compound, symmetry, system, theory, remark, bulk modulus [GPa], lab value
rock-salt potassium chloride, Fm-3m, -, revPBE+D3, -, 17, "bulk modulus 17.5 GPa (rocksalt, 298 K, isothermal, from compiled compressibilities)"
CaSnO3, Pnma, -, r²SCAN+D3, -, 170, "bulk modulus 162.6 GPa (single crystal, single-crystal X-ray diffraction under pressure)"
tetragonal barium molybdate, -, -, DFT-HSE06, -, 60, "bulk modulus 56 GPa (scheelite, high-pressure synchrotron powder X-ray diffraction)"
K2Mg(CO3)2, R-3m, -, "r²SCAN0, Reuss's bound, as under hydrostatic pressure", -, 57, "bulk modulus 57 GPa (single crystal, synchrotron single-crystal XRD in a diamond-anvil cell)"
TbPO4, I41/amd, on the r2SCAN structure, RPA, Reuss's bound; only a stand-in for this quantity, 154, -
rhombohedral B4C, R-3m, -, DFT (LDA), -, 243, bulk modulus 255 GPa
rock-salt potassium bromide, Fm-3m, -, r²SCAN+D3, -, 17, bulk modulus 14.8 GPa
zinc-blende copper(I) chloride, F-43m, -, DFT-r2SCAN, -, 57, bulk modulus 39.3 GPa (sphalerite)
zinc-blende indium antimonide, -, -, r²SCAN0, -, 50, bulk modulus 46.6 GPa (293 K)
α-quartz-type gallium arsenate, -, -, DFT-r2SCAN, -, 38, -
cubic cadmium fluoride, -, -, BEEF-vdW, -, 85, bulk modulus 106 GPa
rock-salt titanium nitride, -, -, "PBEsol, Reuss's bound at 300 K, on the crystal relaxed again in that", -, 289, bulk modulus 325 GPa (cubic)
marcasite-type FeSe2, Pnnm, -, DFT-r2SCAN, -, 125, "bulk modulus 114.1 GPa (marcasite-type orthorhombic, single crystal, 300 K, single-crystal X-ray microdiffraction in diamond anvil cell)"
sphalerite (zinc sulfide), -, -, PBE+D3, -, 76, "bulk modulus 77.1 GPa (sphalerite, 298 K, adiabatic, from single-crystal constants)"
smithsonite (zinc carbonate), -, -, "revTPSS, Reuss's bound, as under hydrostatic pressure", -, 121, bulk modulus 124 GPa (compression equation of state)
rock-salt barium oxide, -, -, "PET-OMat, Reuss's bound at 300 K, on a structure that the potential relaxed and DFT didn't", -, 60, "bulk modulus 72 GPa (rock salt, 280 K, adiabatic, Hill average of single-crystal constants, ultrasonic pulse)"
zircon dysprosium vanadate, -, -, BEEF-vdW, -, 124, bulk modulus 140 GPa (from the elastic constants)
TbB4, P4/mbm, -, revTPSS, -, 187, "bulk modulus 176.1 GPa (powder, 295 K, diamond-cell XRD to 10 GPa)"
calcite calcium carbonate, R-3c, -, revPBE, -, 66, "bulk modulus 67 GPa (powder, synchrotron X-ray diffraction to 1.75 GPa)"
cubic calcium hexaboride, Pm-3m, -, HSE06+D3, -, 162, "bulk modulus 170 GPa (powder, synchrotron XRD in a diamond anvil cell at room temperature)"
tetragonal lithium lutetium fluoride, I41/a, -, "PET-OMat, Reuss's bound at 300 K, on a structure that the potential relaxed and DFT didn't", -, 81, "bulk modulus 85 GPa (tetragonal I4_1/a, Birch-Murnaghan fit to experimental P-V data)"
α-tin, Fd-3m, -, "PET-OMat, Reuss's bound at 300 K, on a structure that the potential relaxed and DFT didn't", -, 33, bulk modulus 42.6 GPa (α (diamond cubic))
cubic rhodium triarsenide, Im-3, -, PBE+D3, -, 127, bulk modulus 130 GPa (skutterudite)
layered lithium cobalt oxide, R-3m, -, "r²SCAN+D4, Reuss's bound, as under hydrostatic pressure", -, 161, "bulk modulus 149 GPa (powder, high-pressure X-ray diffraction)"
Si2ON2, Cmc21, -, r²SCAN+D4, -, 129, -
pyrochlore yttrium dititanate, -, -, revPBE, -, 176, bulk modulus 204 GPa (high-pressure X-ray diffraction)
B3 aluminum antimonide, -, -, DFT (LDA), -, 56, bulk modulus 58.17 GPa
half-Heusler TiNiSn, F-43m, -, RPBE, -, 116, bulk modulus 124.9 GPa
hexagonal beryllium, P63/mmc, -, HSE06+D3, -, 136, "bulk modulus 114.4 GPa (hcp, 298 K, self-consistent average of single-crystal elastic constants)"
bcc Fe, Im-3m, -, "r²SCAN, Reuss's bound at 300 K", -, 168, bulk modulus 168 GPa (293 K)
hexagonal osmium, P63/mmc, -, RPBE, -, 386, "bulk modulus 390 GPa (polycrystal, pressure derivative fixed at 4, hydrostatic-equivalent angle 54.7 deg, radial X-ray diffraction)"
α-tin selenide, -, -, "vdW-DF2, Reuss's bound, as under hydrostatic pressure", -, 16, "bulk modulus 39.8 GPa (GeS-type orthorhombic (Phase I), powder, 300 K, EOS fit to synchrotron XRD P-V data)"